| Crystal | Space group | System | experiment | Theory | Remark | Result |
|---|---|---|---|---|---|---|
| HfTaNbSi6 | P2 | - | - | r2SCAN | - | volume 15 Å³ per atom |
| KNa2BiBr6 | R3 | +1.6% biaxial strain in the (0001) plane | - | HISS | - | volume 35 Å³ per atom |
| Mg3RhGa2 | Immm | +2% uniaxial strain along [100] | - | HSEsol | doubtful: it relaxed to a cell whose proportions differ from the given one's by over 8%; without LO-TO splitting | highest-frequency Γ mode without LO–TO splitting 298 cm⁻¹ |
| HfSn2S5Se | Cm | - | - | r2SCANh | - | calculated smallest direct gap 1.747 eV |
| ZrSc2Pt3Pd3In3 | Imm2 | - | - | PBEsol | - | N(E) within ~0.4 eV of EF 0.515 states/eV per atom |
| LaPdZn2Al | Imm2 | - | - | LDA | - | N(E) within ~0.2 eV of EF 0.671 states/eV per atom |
| bcc Na | - | -2.25% biaxial strain in the (111) plane | unstrained Na (Im-3m): plasma energy 5.91 eV (from optical plasma edge, core polarisation neglected), plasma energy 5.7 eV (Drude fit to optical data) | r2SCAN | - | N(E) within ~0.2 eV of EF 0.437 states/eV per atom; mean magnitude of the group velocity on the Fermi surface 11.24 10⁵ m/s; isotropically averaged Drude plasma energy 6.185 eV; intraband plasma energy for polarisation parallel to the basal plane 6.192 eV; c-axis Drude plasma frequency 6.170 eV; product of resistivity and electron mean free path, averaged over directions 14.05 10⁻¹⁶ Ω m² |
| Ga5Al3P8 | R3m | - | - | r2SCAN | - | formation enthalpy -0.6 eV atom⁻¹ |
| NiSi | Immm | - | NiSi (Pnma): formation enthalpy -89.6 kJ/mol (298 K) | LDA | - | formation enthalpy -0.4 eV atom⁻¹ |
| NbNiSn | F-43m | at 3 GPa | - | PBEsol | - | volume 17 Å³ per atom |
| SnSiC | P-3m1 | - | - | HSE06 | doubtful | calculated smallest direct gap 0.350 eV |
| Sn2ReMoS8 | P3m1 | - | - | PBEsol+DMFT | - | maximum PM-phase persistent d-shell moment 0.064 μB; largest unscreened (instantaneous) d-shell local moment 1.760 μB; quasiparticle mass enhancement factor m*/mb 1.025 |
| LaY4Ta2O12 | Cm | - | - | SevenNet-l3i5 (machine-learned potential) | - | bulk elastic modulus 146 GPa |
| PbBrI | R-3m | at 2 GPa | - | HSE06+D3 | - | wavenumber of the lowest-lying optical phonon at the Brillouin zone centre (negative if imaginary) 21.06 cm⁻¹ |
| Tl2WCl6 | Fm-3m | - | - | PBEsol | without LO-TO splitting | highest-frequency Γ mode without LO–TO splitting 353 cm⁻¹ |
| HfMoS3Te | P3m1 | at 1 GPa | - | r2SCAN+D3(BJ) | - | volume 21 Å³ per atom |
| HfTiMoCu | P4mm | - | - | TM | - | volume 16 Å³ per atom |
| Mg2CuSn | F-43m | - | - | WC | - | N(E) within ~0.2 eV of EF 0.426 states/eV per atom |
| Ta4Ti3 | P6/mmm | - | - | HSE06 | - | calculated electronic band gap 0.0 eV |
| AuZnGe | F-43m | - | - | r2SCAN+SOC | - | N(E) within ~0.2 eV of EF 0.278 states/eV per atom; mean magnitude of the group velocity on the Fermi surface 10.67 10⁵ m/s |
| TaNbCo2Si2 | P-4m2 | - | - | r2SCAN | - | wavenumber of the lowest-lying optical phonon at the Brillouin zone centre (negative if imaginary) 148.5 cm⁻¹; average ε∞ 19.12; n∞ (orientational average) 4.373 |
| CaZnAsI | R-3m | - | - | PBEsol+D3(BJ) | without LO-TO splitting | highest-frequency Γ mode without LO–TO splitting 273 cm⁻¹ |
| VNbW2C2 | Pm | - | - | r2SCAN+rVV10 | - | formation enthalpy -0.3 eV atom⁻¹ |
| TaTiN2 | P321 | - | - | r2SCAN | - | volume 11 Å³ per atom |